{"formula": "TiIrO3", "sg": "R3", "xc": "LAK", "remark": "doubtful: it includes the strain energy of another functional's geometry", "formation energy from the elements [eV/atom]": -1.9}
{"formula": "cubic AlLaO3", "sg": "#221", "case": "(001)-plane biaxial strain: +1.5%", "xc": "BLYP+D4", "V/N [A^3/atom]": 11, "experimental value": "unstrained AlLaO3 (Pm-3m): volume 11.08 Å³/atom (diffraction)"}
{"formula": "HfMoN2", "sg": "P-3m1", "case": "+2.25% uniaxial strain along [1-100]", "xc": "SCAN", "DOS within ~0.2 eV of EF [states/eV per atom]": 0.336}
{"formula": "Ge6SeTe5", "sg": "#8", "case": "(001)-plane biaxial strain: +2%", "xc": "LDA", "remark": "doubtful: the gap is so narrow that the bands may be inverted", "hole effective mass mh* harmonically averaged over directions [m_0]": 0.177}
{"formula": "stishovite (O2Si)", "sg": "#136", "case": "sheared by +2.4% between the [100] and [001] axes", "xc": "PBEsol", "strain energy [meV/atom]": 3.342, "shear stress σs [GPa]": 5.608}
{"formula": "calcite-type BO3V", "sg": "#167", "xc": "PBE", "DOS within ~0.2 eV of EF [states/eV per atom]": 0.417, "spin polarisation near the Fermi level [%]": 100, "GH [GPa]": 93.86, "Hill Young's modulus EH [GPa]": 241.4, "stiffness matrix element C11 [GPa]": 374.2, "stiffness matrix element C12 [GPa]": 147.9}
{"formula": "2H-SiC", "sg": "P63mc", "case": "started as wurtzite", "xc": "PBEsol", "V/N [A^3/atom]": 10, "experimental value": "volume 10.34 Å³/atom (diffraction)"}
{"formula": "NSc", "sg": "#194", "case": "(0001)-plane biaxial strain: +0.75%", "xc": "PET-OMat-S (machine-learned potential)", "strain energy [meV/atom]": 1.495, "mean in-plane stress σ∥ (positive = tensile) [GPa]": 2.320}
{"formula": "ordered Ba0.5Sr0.5TiO3", "sg": "#225", "case": "(110)-plane biaxial strain: -1.2%", "xc": "CHGNet 0.3.0 (machine-learned potential)", "strain energy [meV/atom]": 3.611, "mean in-plane stress σ∥ (positive = tensile) [GPa]": -3.838}
{"formula": "CdHgZn2S4", "sg": "P3m1", "case": "+2.4% biaxial strain in the (0001) plane", "xc": "Stillinger-Weber (force field)", "V/N [A^3/atom]": 23}
{"formula": "AsFeSb", "sg": "#31", "case": "(001)-plane biaxial strain: -0.5%", "xc": "PBE", "remark": "without LO-TO splitting", "top zone-centre optical mode [cm⁻¹]": 301}
{"formula": "L12 MnPt3", "sg": "Pm-3m", "xc": "r2SCAN+rVV10", "DOS within ~0.2 eV of EF [states/eV per atom]": 0.702, "average Fermi velocity [10⁵ m/s]": 4.801, "spin polarisation near the Fermi level [%]": 22.29, "GH [GPa]": 101.2, "Hill Young's modulus EH [GPa]": 266.1, "stiffness matrix element C11 [GPa]": 335.1}
{"formula": "ordered Hg0.5Zn0.5Se0.5Te0.5", "sg": "#160", "case": "-3% [0001] uniaxial strain, lateral dimensions fixed", "xc": "PBE", "calculated bandgap [eV]": 0.0}
{"formula": "InN4Sc2Y", "sg": "#166", "case": "-2.4% uniaxial strain parallel to [0001]", "xc": "PBEsol", "cell parameter a [Å]": 3.296, "unit-cell edge length c [Å]": 30.95, "crystallographic density Dx [g/cc]": 5.981, "mean NN distance [Å]": 2.275, "distance from yttrium to the closest atom in its first coordination shell [Å]": 2.362, "longest Y–X distance (X = first-shell neighbor) [Å]": 2.362}
{"formula": "tetragonal CsI3Pb", "xc": "vdW-DF2", "calculated minimum direct energy gap [eV]": 1.701}
{"formula": "Ir7Pt", "sg": "#65", "xc": "vdW-DF-C09", "V/N [A^3/atom]": 14}
{"formula": "ordered In0.4Al0.6As", "sg": "#5", "xc": "PBE", "formation energy from the elements [eV/atom]": -0.4}
{"formula": "CoNi3Si4", "sg": "#6", "case": "(010)-plane biaxial strain: +1.5%", "xc": "CHGNet 0.3.0 (machine-learned potential)", "remark": "doubtful: it relaxed to a cell whose proportions differ from the given one's by over 8%", "strain energy [meV/atom]": 1.400, "mean in-plane stress σ∥ (positive = tensile) [GPa]": 0.942}
{"formula": "CoKO2Rb", "sg": "#19", "xc": "PBE+U", "magnetization M [μ_B/atom]": 0.0}
{"formula": "Ni4In", "sg": "P-6m2", "xc": "PET-OMat-S (machine-learned potential)", "remark": "without LO-TO splitting", "top zone-centre optical mode [cm⁻¹]": 275}
{"formula": "GaAl2AsSb2", "sg": "Imm2", "case": "at 1.5 GPa", "xc": "MACE-MPA-0 (machine-learned potential)", "V/N [A^3/atom]": 27}
{"formula": "cassiterite (O2Sn)", "case": "(001)-plane biaxial strain: +1.6%", "xc": "r2SCAN", "strain perpendicular to the (001) plane [%]": -1.040}
{"formula": "AlTaO4", "sg": "Pbcn", "case": "-1.6% biaxial strain in the (010) plane", "xc": "MACE-MPA-0 (machine-learned potential)", "remark": "without LO-TO splitting", "top zone-centre optical mode [cm⁻¹]": 839}
{"formula": "ordered Mg0.75Zn0.25O", "sg": "#65", "case": "(001)-plane biaxial strain: -2%", "xc": "MACE-MPA-0 (machine-learned potential)", "V/N [A^3/atom]": 9}